Calculated properties

r2SCAN0 predicts that RbMg2AsS (space group I-4m2) (on the lattice of RbCd2AsS) has a calculated band gap of 2.38 eV. PET-OMAD-S (machine-learned potential) gives HfZrTi2Si4 (space group Pm) a shear modulus (Hill average) of 92.06 GPa and a Young's modulus (Hill average) of 227.3 GPa. As measured, LiMgAs (F-43m) has a = 6.19 Å (experimental value quoted from Pearson's Handbook). DFT-PBE gives LiMgAs (space group F-43m, No. 216) a lattice constant a of 6.204 Å, a density of 2.953 g/cm³, a mean distance to the nearest neighbour of 2.686 Å, a shortest distance from Li to its first shell of neighbours of 2.686 Å and a longest distance from Li to its first shell of neighbours of 2.686 Å. DFT-PBE gives ordered TiGe0.5Si1.5 (space group C2, No. 5) (under biaxial strain of -1.5% in the (001) plane) a density of states within about 0.2 eV of the Fermi level of 0.370 states/eV per atom. r2SCAN+rVV10 predicts that ordered Mg0.6Zn0.4O (space group R-3m, No. 166) has a hole mass (harmonic mean over directions) of 1.125 m_e. rVV10 predicts that BiSeBr (space group Pnma) has a volume of 30.7 Å³ per atom. GW (G0W0 from LDA) gives ordered Sn0.5Si0.5O2 (space group Cmmm, No. 65) a calculated band gap of 4.30 eV. PET-OMat-S (machine-learned potential) predicts that B5As2Sb3 (space group R3m) has an elastic constant C44 of 82.30 GPa, a Poisson's ratio (Hill average) of 0.173, a Vickers hardness (empirical estimate) of 13.40 GPa, a longitudinal speed of sound in a polycrystal of 6.288 km/s, a transverse speed of sound in a polycrystal of 3.954 km/s and an elastic Debye temperature of 507.5 K. GW (G0W0 from PBE) gives HfZrO4 (space group P-4m2) (+1.6% uniaxial strain along [110]) a calculated band gap of 5.70 eV. DFT (LDA) gives WMoS3Se (space group P3m1) a hole mass (harmonic mean over directions) of 0.734 m_e. DFT-r2SCAN gives CdCoS2 (space group R3m) a magnetic moment of 0.73 μB per atom. BLYP gives SrNb2C2 (space group P2/m, No. 10) a volume of 18.5 Å³ per atom. PBE+U predicts that Pb2NiVO6 (space group C2/m, No. 12) has a calculated gap between filled and empty bands at the mesh's k-points, which can be wider than the band gap (0 if under 0.1 eV) of 0.00 eV. SevenNet-0 (machine-learned potential) predicts that Ag6BiSbSe6 (space group R3, No. 146) has a volume of 26.0 Å³ per atom. DFT (LDA) gives a two-dimensional crystal of BaSb2Te4 (with the lattice vectors of PbSb2Te4) a calculated smallest direct gap of 1.191 eV. GFN1-xTB (tight binding) gives NbMo3S8 (space group Imm2, No. 44) (under biaxial strain of +0.5% in the (001) plane) a calculated band gap of 0.00 eV. MACE-MPA-0 (machine-learned potential) gives Ta4CoAl7 (space group Imm2) a lowest optical phonon at the zone centre (negative if imaginary) of 73.32 cm⁻¹. DFT-r2SCAN predicts that Ca2BiTaO6 (space group P4/mmm, No. 123) has a density of states within about 0.2 eV of the Fermi level of 0.112 states/eV per atom. PET-OMAD-S (machine-learned potential) gives ordered AlAs0.5Sb0.5 (space group R3m, No. 160) a volume of 25.9 Å³ per atom. DFT-r2SCAN gives PbGe (space group F-43m) a bulk modulus of 42 GPa. DFT-PBE predicts that Ce2Al2GeSi (space group Imm2, No. 44) has a density of states within about 0.2 eV of the Fermi level of 2.240 states/eV per atom, a spin polarisation near the Fermi level of 79.00 % and a largest spin moment on one atom of 0.717 μB. In experiments on KSnSb (P63mc), the volume is 35.89 Å³/atom (diffraction). DFT-r2SCAN gives KSnSb (space group P63mc, No. 186) a volume of 36.8 Å³ per atom. When YNi2Si2 (I4/mmm) is measured, the volume is 14.97 Å³/atom (diffraction). DFT-PBE gives YNi2Si2 (space group I4/mmm, No. 139) a volume of 15.1 Å³ per atom. revPBE predicts that cubic perovskite PbVO3 (ISPIN = 1) (remark: doubtful: it includes the strain energy of another functional's geometry) has an energy relative to the ferromagnetic start of 19.97 meV per V atom.